Computed values

Crystal & Symmetry & System & Functional & Computed band gap [eV] & measured \\
\hline
CdCu3S3Se & Pmm2, no. 25 & - & hybrid DFT (HSE06) & 0.00 & - \\
Hf3IrPdIn3 & P-6, no. 174 & (11-20)-plane biaxial strain: +2%, cell clamped out of plane & DFT (r2SCAN) & 0.00 & - \\
RuAl2 & Fddd, no. 70 & +2.4% [010] uniaxial strain & hybrid DFT (HSE06) & 0.59 & unstrained RuAl2 (Fddd): band gap 0.3 eV (polycrystal, 95% dense, Arrhenius fit of resistivity above 500 K) \\
MgVF6 & Cm & - & hybrid DFT (HSE06) & 3.23 & - \\
K2SrPbSi2O7 & P3, no. 143 & - & DFT (LDA) & 3.29 & - \\
Ba2ScBiO6 & R-3, no. 148 & same cell size and shape as Pb2ScBiO6 & TPSS & 2.14 & - \\
Y2O & P-3m1, no. 164 & - & hybrid DFT (HSE06) & 0.00 & - \\
CsAgO & I4/mmm, no. 139 & - & DFT (r2SCAN) & 1.85 & - \\
HfIr6Sn & P4/mmm, no. 123 & - & hybrid DFT (HSE06) & 0.00 & - \\
silver phosphate (Ag3PO4) & P-43n, no. 218 & +2.25% equibiaxial strain in (001) & hybrid DFT (HSE06) & 1.77 & - \\
MnRu & Pm-3m, no. 221 & same cell size and shape as MnFe & hybrid DFT (HSE06) & 0.00 & - \\
6R-tantalum diselenide & - & -0.5% [11-20] uniaxial strain & HSE06+D3(BJ) & 0.00 & unstrained TaSe2 (P63/mmc): band gap 0 eV (a metal, no gap) \\
Mn2CoGe & F-43m, no. 216 & under an applied pressure of 4 GPa & PBEsol+DMFT & 0.00 & - \\
ordered Hf0.75Ti0.25S2 & - & two-dimensional (2D) nanosheet & HISS & 1.99 & - \\
Au2ZnGeSe4 & Pmn21, no. 31 & - & mBJ & 1.19 & - \\
Ir3AgCu4 & Pmm2, no. 25 & - & hybrid DFT (HSE06) & 0.00 & - \\
TaMoCN & P3m1, no. 156 & P3m1 chemical order, 12% hetero-pairs & vdW-DF2 & 0.00 & - \\
Pb2ZnGe2O7 & P-421m & at 9 GPa & DFT (r2SCAN) & 2.57 & - \\
Si2SO3 & Cc, no. 9 & P1 chemical order, 54% hetero-pairs & DSH & 7.79 & - \\
C16H4Br4N4 & P-1 & - & HSEsol & 2.24 & - \\
Na3InCl6 & R3, no. 146 & under an applied pressure of 4 GPa & hybrid DFT (HSE06) & 5.43 & - \\
NbRuCo2 & I4/mmm, no. 139 & - & WC & 0.00 & - \\
Ag2CuSbSe4 & Fmm2 & - & hybrid DFT (HSE06) & 0.00 & - \\
Mg8SeTe7 & Fmm2 & - & DD-RSH-CAM & 3.52 & - \\
In3BP2As2 & Cmm2, no. 35 & - & GW (G0W0 from HSE06) & 0.86 & - \\
1T-platinum disulfide & - & - & DD-PBE0 & 1.02 & band gap 0.95 eV \\
MnPd4 & P-1, no. 2 & -0.5% [010] uniaxial strain & DFT (LDA) & 0.00 & - \\
Na3SbTe4 & C2/m, no. 12 & same cell size and shape as Ag3SbTe4 & hybrid DFT (HSE06) & 0.00 & - \\
Lu3NbO7 & Pnma, no. 62 & same cell size and shape as La3NbO7 & mBEEF & 3.29 & unstrained Lu3NbO7 (alloy, Fm-3m): band gap 3.8 eV (absorption edge in optical transmission) \\
MgTaPd6 & P4/mmm & - & hybrid DFT (HSE06) & 0.00 & - \\
KHgNO3Cl2 & P63/mmc, no. 194 & - & hybrid DFT (HSE06) & 4.95 & - \\
Ru2Sn3Pb & Fmm2, no. 42 & - & hybrid DFT (HSE06) & 0.00 & - \\